DFT results

Within GW (G₀W₀@r2SCAN), the neutral Va$_\text{S}$ defect (site 2 of 3) in orthorhombic Mo$_2$S$_3$Se [Pmc2$_1$, #26] (24-site supercell) is found to have a calculated widest band gap in the vicinity of the Fermi level of 0.670 eV and a calculated energy separation between the highest filled and lowest empty states of 0.670 eV. Measurements on Mo2S3Se (alloy, P63/mmc) find an optical gap of 1.79 eV (1 layer, photoluminescence). The (001) surface of Ir2RhAl8 [Immm] (17.1 Å film) was studied in PBEsol, where its N(E) within ~0.2 eV of E$_F$ equals 0.317 states/eV per atom.